Simulation summary

Q: What does MACE-MPA-0 (machine-learned potential) give for InGaO3 (R-3, No. 148)?
A: The V/N is 11.5 Å³ per atom.
Measurements on InGaO3 (P63/mmc) find a volume of 11.42 Å³/atom (diffraction).

Task: estimate the DFT (LDA) result for the (10-10) surface of Sc2In (P63/mmc) (4.3 Å film).
Answer: N(E) within ~0.2 eV of EF 1.498 states/eV per atom

Task: estimate the DFT-r2SCAN result for the hexagonal diamond tin (0001) surface (P6_3/mmc, No. 194) (H-capped slab of thickness 7.6 Å).
Answer: electron affinity (EA) 4.29 eV

Q: What does PET-OMat-S (machine-learned potential) give for the AlSc2N3 (001) surface (Immm, No. 71) (13.7 Å thin film)?
A: The surface formation energy is 2.52 J m-2.

Q: What does PBE+U give for the point defect Mn_Zn (site 3 of 3) in ordered Mg0.5Zn0.5O (P3m1, No. 156) (Mn doping level: 16.7%)?
A: The net magnetic moment of the simulation cell (spin only) is 4.996 μ_B and the largest local magnetic moment (spin contribution) is 4.552 μ_B.

Task: estimate the DFT-PBEsol result for a neutral Pt vacancy in Cs2PtI6 (Fm-3m) (36-atom cell).
Answer: average outward movement of the atoms coordinating the defect site 0.418 Å and displacement d_max of the most displaced host atom 0.418 Å

Q: What does PET-OMAD-S (machine-learned potential) give for Ga2InAlSb4 (P-42m, No. 111)?
A: The B0 is 48 GPa.

Task: estimate the DFT-PBEsol result for the Pt2Ti2GeSi (11-20) surface (R3m, No. 160) (4.2 Å thin film).
Answer: surface formation energy 2.09 J m-2

Q: What does DFT-PBE give for a neutral N vacancy (site 1 of 8) in Y2ScAlN4 (R3m) (48-atom cell)?
A: The calculated largest spacing between adjacent energy levels near the Fermi level is 0.203 eV and the calculated gap between the highest occupied and lowest unoccupied levels is 0.000 eV.

Task: estimate the DFT-PBE result for the point defect C_B in AlB2-type vanadium diboride (P6/mmm, No. 191) (1/16 substitution).
Answer: N(E) within ~0.4 eV of EF 0.428 states/eV per atom

Q: What does PBE+D3(BJ) give for an isolated sheet of SnTaZrS6 (Cm, No. 8) (1-layer slab)?
A: The N(E) within ~0.2 eV of EF is 0.243 states/eV per atom.

Task: estimate the DFT-PBE result for the point defect Pt_Co in cubic Laves phase Co2Ta (1/16 substitution) (remark: doubtful).
Answer: net magnetic moment of the simulation cell (spin only) 5.098 μ_B